Calculated properties

formula, space group, case, functional, remark, result, lab value
calcium diiodide (CaI2), P-3m1, -, LAK, -, "calculated smallest direct band-gap energy E_g,dir 4.78 eV", -
Sn3Y5, P6_3/mcm, -, "PET-OMat (a learned potential that was trained on PBE), at its own relaxed structure and not DFT's", -, atomic volume 29 Å3/atom, volume 28.03 Å³/atom (diffraction)
tongbaite (trichromium dicarbide), -, -, SCAN, -, atomic volume 9 Å3/atom, volume 8.98 Å³/atom (diffraction)
TaPt3, P21/m, -, r²SCAN+D3, -, ΔH_f -0.8 eV per atom, -
AlB2-type vanadium diboride, -, -, BLYP, -, magnetization M 0.0 μ_B/atom, -
CdCl2-type CoCl2, R-3m, -, DFT-LDA, -, Co spin magnetic moment m_s 2.38 μB, "ordered moment 3.1 μB (rhombohedral, for Co, neutron diffraction)"
chalcopyrite copper indium disulfide, I-42d, -, optB86b-vdW, without LO-TO splitting, maximum zone-center phonon frequency (no LO-TO splitting) 311 cm-1, highest zone-centre phonon 328 cm⁻¹ (infrared spectroscopy)
rock-salt LiCl, Fm-3m, -, "r²SCAN, at 300 K with vibrations", -, atomic volume 18 Å3/atom, volume 17.00 Å³/atom (diffraction)
CuSiO3·H2O, R-3, -, optB88-vdW, -, unit-cell parameter a 14.680 Å; unit-cell edge length c 7.813 Å, "a = 14.61, c = 7.8 Å (dioptase (phenacite type), 298 K, X-ray diffraction)"
Ruddlesden-Popper distrontium titanate, I4/mmm, -, r2SCAN meta-GGA, -, atomic volume 14 Å3/atom, volume 13.58 Å³/atom (diffraction)
rock-salt chromium(III) nitride, Fm-3m, -, RPBE, -, isotropic shear modulus 150 GPa; isotropic modulus of elasticity E 370 GPa; polycrystalline Poisson's ratio ν 0.233, Young's modulus 400 GPa (B1-NaCl); CrN (Fm-3m): Poisson's ratio 0.22 (film)
C14 ScMn2, P63/mmc, -, AM05, -, unit-cell parameter a 4.827 Å; unit-cell edge length c 7.932 Å, "a = 5.03, c = 8.19 Å (MgZn2 type (C14))"
InPS4, I-4, -, r²SCANh, -, calculated band gap E_g 3.6 eV, band gap 3.44 eV
α-Bi2O5Se, -, geometry optimized at the r²SCAN+rVV10 level, r2SCAN meta-GGA, -, high-frequency relative permittivity 4.78, -
half-Heusler zirconium nickel stannide, -, structure from r2SCAN relaxation, HSE06 with spin-orbit coupling, -, "calculated smallest direct band-gap energy E_g,dir 1.08 eV", "smallest direct gap 1.0 eV (half-Heusler, single crystal, optical reflectivity with Kramers-Kronig analysis)"
Laves phase Bi2Cs, Fd-3m, -, revPBE+D3, -, unit-cell parameter a 9.659 Å, a = 9.746 Å (C15)